Simulation summary

We ran DD-RSH-CAM on a neutral Bi vacancy in KBiS2 [P-3m1] (36-atom cell) and found that its calculated largest E<sub>g</sub> near the Fermi energy is 1.544 eV and its highest spin moment of any atom is 0.144 μ_B. Experiment gives undoped KBiS2 (R-3m) a band gap of 1.55 eV (powder, diffuse reflectance).